MgInSbTe (I212121), neutral Te vacancy, Te-rich
functional: r2SCAN+rVV10
E_form: 3.13 eV

SrZr3Sb4 (Fmmm)
functional: r²SCAN
ΔEf: -0.84 eV per atom

CoZnGe (P4/nmm)
functional: r²SCAN
net magnetic moment μ: 0.00 μ_B/atom

cubic Be₃Ac₄O₉ (I2₁3)
functional: r²SCAN
net magnetic moment μ: 0.00 μ_B/atom

monoclinic Si₁₂O₂₃ (P2)
functional: r²SCAN
elastic shear modulus: 30 GPa
E: 67 GPa

Mn7Ni8Al5 (P4/mmm), neutral Mn vacancy
functional: r²SCAN
change in net magnetic moment per vacancy: 4.6 μB

(102)-oriented tetragonal OsRuLaSi₂ surface (P4/nmm)
functional: r²SCAN
remark: perhaps lowered by a distortion
surface energy γ: 1.57 J/m2

cubic strontium scandate (Fd3̄m)
functional: PBEsol
bulk modulus B: 137 GPa

orthorhombic Mg₄CuO₅ (Pnnm)
functional: r²SCAN
elastic shear modulus: 111 GPa
E: 270 GPa

rhombohedral In₂Pt₂YLi₃ (R3̄m)
functional: r²SCAN
net magnetic moment μ: 0.00 μ_B/atom

orthorhombic Cu₂SiO₃ (P222₁)
functional: r²SCAN
net magnetic moment μ: 0.00 μ_B/atom

NbSi (I41/amd), (112) surface, slab: large
functional: BEEF-vdW, on RPBE's structures
ΔE_ads of H* (DFT, BEEF-vdW): 0.06 eV

Li5Mo7N12 (Pm)
functional: r²SCAN
ρ: 6.47 g/cm³
decomposition energy (negative if stable): -3 meV/atom
E_coh: 5.14 eV per atom
D(EF): 0.13 per eV per atom

orthorhombic W₆TaFeSe₁₆ (Amm2)
functional: r2SCAN+rVV10
remark: the magnetic order is undecided
net magnetic moment μ: 0.04 μ_B/atom

(102)-oriented tetragonal InCuBa₂O₃Te surface (P4/nmm)
functional: r²SCAN
work function Φ: 3.33 eV

monoclinic Zr₃Ca₄BaRb₆O₁₄ (C2)
functional: HSEsol
ΔEf: -2.69 eV per atom

tetragonal zirconium silicate (I4₁/amd), P atom occupying a Si lattice site (PSi)
functional: r2SCAN, against HSE06's band edges
donor ionization energy: 0.98 eV
depth of the deepest CTL from the closest band edge: 0.98 eV

rhombohedral Mo₂Ni₆Sb₂O₁₇ (R32)
functional: r2SCANh
calculated bandgap energy: 3.71 eV

La6Zn2O6Te2Se3 (I-4m2), (001) surface, another cut
functional: r²SCAN
remark: may be polar
surface energy γ: 1.73 J/m2

monoclinic Pb₄Ca₂BaS₇ (C2/m)
functional: r2SCAN+rVV10
net magnetic moment μ: 0.00 μ_B/atom

LaNiGe3 (I4mm)
functional: r²SCAN
net magnetic moment μ: 0.00 μ_B/atom

TiV2Tc3 (P-3m1)
functional: r²SCAN
volume per atom: 14.0 Å^3/atom

(110)-oriented orthorhombic MoLaB₄ surface (Cmmm)
functional: r2SCAN+rVV10
surface energy γ: 2.31 J/m2

orthorhombic ZnCdSeS (Pna2₁)
functional: r2SCAN+rVV10
net magnetic moment μ: 0.00 μ_B/atom

orthorhombic Ge₃SiTe₄ (Pmn2₁)
functional: HSE06 with spin-orbit coupling
calculated bandgap energy: 0.39 eV

trigonal Sn₆PtRu₂ (P3̄m1)
functional: r²SCAN
volume per atom: 21.7 Å^3/atom

rhombohedral TlAl₃B₄O₁₂ (R32)
functional: G0W0 with spin-orbit coupling
calculated bandgap energy: 4.31 eV

(110)-oriented tetragonal CdMgTe₂ surface (I4̄2d)
functional: r2SCAN+rVV10
valence band maximum below the vacuum level: 5.85 eV

monoclinic InMg₄SbTe₄ (P2₁)
functional: HSE06
calculated bandgap energy: 2.32 eV

SrGe (P212121)
functional: r²SCAN
volume per atom: 28.6 Å^3/atom
measured: SrGe (Cmcm): volume = 28.46 Å³/atom (diffraction)

monoclinic NbZr₂C₃ (C2/m)
functional: r²SCAN
ρ: 6.96 g/cm³
decomposition energy (negative if stable): -1 meV/atom
E_coh: 7.68 eV per atom
D(EF): 0.27 per eV per atom

orthorhombic copper molybdate (Imma)
functional: r2SCAN+U+rVV10
volume per atom: 12.8 Å^3/atom
measured: CuMoO4 (P-1): volume = 12.68 Å³/atom (diffraction)